Simulation summary

Formula, Space group, Method, Remark, Magnetization M [μB/atom], expt.
LuGeSbO6, P312, r²SCAN, -, 0.00, -
RhIrGa2, Fm-3m, r²SCAN, -, 0.00, -
Sr3Sn4Se7, P1, r²SCAN+rVV10, -, 0.00, -
corundum-type indium oxide, R-3c, r²SCAN, -, 0.00, -
SrCa7O8, Fm-3m, r²SCAN+rVV10, -, 0.00, -
Re2RuOs2, Ama2, r²SCAN, -, 0.00, -
CaBeH4, I41/a, r²SCAN, -, 0.00, -
1T-titanium ditelluride, -, r²SCAN+D4, -, 0.00, -
MgPd3B, Pm-3m, r²SCAN, -, 0.00, -
aluminum oxychloride, Pmmn, r²SCAN+rVV10, -, 0.00, -
YAl2Si2, P-3m1, r²SCAN, -, 0.00, -
Ba3ErRhO6, R-3c, r²SCAN, 4f moments left out, 0.00, -
K2Yb5Si12, P-4m2, r²SCAN+rVV10, -, 0.00, -
YWN3, R3c, r²SCAN, -, 0.00, -
NdPt3B, P4mm, r²SCAN, 4f moments left out, 0.00, -
BaLaIr4Sn4, P4mm, GGA-PBE, -, 0.00, -
Cu2CdSnTe4, I-42m, HSE06+D3, -, 0.00, -
DyCo2Si2, I4/mmm, r²SCAN, 4f moments left out, 0.00, -
monoclinic scandium oxyfluoride, -, HSE06+D3, -, 0.00, -
Mg2MnSbO6, P1, r²SCAN+U, -, 0.00, -
SrMgNi4, F-43m, r²SCAN, -, 0.24, -
Li2PtSb, F-43m, r²SCAN, -, 0.00, -
PbHfO4, P-421m, r²SCAN+rVV10, -, 0.00, -
Zr3Co3SnBi2, I-4m2, r²SCAN, -, 0.00, -
CsCl-type MgTl, -, r²SCAN, -, 0.00, -
Ti2Hg2C, P-3m1, r²SCAN, -, 0.00, -
BaPtCd2, Cmcm, GGA-PBE, -, 0.00, -
LaMgAlS4, Ama2, GGA-PBEsol, -, 0.00, -
CsBrF, I4/mmm, r²SCAN, -, 0.00, -
K2Ni3S2, R-3m, GGA-PBE, -, 0.00, -
Zn2SnS4, I-42m, r²SCAN+rVV10, -, 0.00, -
Rh2NiGe, Fm-3m, r²SCAN, -, 0.31, "saturation moment per atom 0.1425 μB (4.2 K, magnetization)"